Calculations on hexagonal EuAlSn [P6_3/mmc] with r2SCAN yield a volume of 26.8 Å3/atom.

With r2SCAN, we obtain for orthorhombic ZrWSi [Pnma] a volume of 16.8 Å3/atom.

Calculations on tetragonal Rb3Ge2I7 [I4/mmm] with r2SCAN+rVV10 yield a volume of 42.1 Å3/atom.

With r2SCAN, we obtain for Sc4SbPTe2 [P2/m] a volume of 23.8 Å3/atom.

Calculations on tetragonal Zr4MnNi [I422] with r2SCAN yield a volume of 19.2 Å3/atom.

Calculations on Ca5Pd4Ag [P4/mmm] with r2SCAN yield a volume of 22.2 Å3/atom.

Calculations on hexagonal Th5Sn3 [P6_3/mcm] with r2SCAN yield a volume of 31.3 Å3/atom. Experimentally, Th5Sn3 (P63/mcm) has a volume of 30.53 Å³/atom (diffraction).

Calculations on monoclinic La8IrGa2 [C2/m] with r2SCAN yield a volume of 30.3 Å3/atom.

Calculations on La3Cu4In2 [C2/m] with r2SCAN yield a volume of 22.9 Å3/atom.

Calculations on PdBi4 [P4/nbm] with r2SCAN+rVV10 yield a volume of 27.8 Å3/atom.

With r2SCAN+rVV10, we obtain for monoclinic Rb2TlGe2Cl7 [C2/m] a volume of 29.9 Å3/atom.

With r2SCAN, we obtain for SrCa2Zn2 [Cmmm] a volume of 31.8 Å3/atom.

Calculations on tetragonal Co5Zn4 [I4/mmm] with r2SCAN yield a volume of 12.0 Å3/atom.

With r2SCAN, we obtain for YWO4Cl [C2/m] a volume of 17.4 Å3/atom.

With r2SCAN, we obtain for tetragonal BaCd2F7 [I4/mmm] a volume of 13.7 Å3/atom.

With r2SCAN, we obtain for ScPtIn [Pnma] a volume of 19.8 Å3/atom.